Simulation summary

Crystal & Symmetry & System & observed & Method & Result \\
\hline
NbAs & P-6m2 & - & - & PET-OMAD-S (machine-learned potential) & energy of formation -0.74 eV per atom \\
AgGaS2 & R3m & - & AgGaS2 (I-42d): volume = 21.30 Å³/atom (diffraction) & PET-OMAD-S (machine-learned potential) & volume 18.6 Å³ per atom \\
4H-carborundum & P6_3mc & +0.75% biaxial strain in the (0001) plane & - & non-SCC DFTB (tight binding) & lowest optical phonon at the zone centre (negative if imaginary) 200.0 cm⁻¹ \\
Sc2H3P3O9 & P6_3/m & +0.75% biaxial strain in the (0001) plane & - & GGA-PBE & strain normal to the (0001) plane -0.155 % \\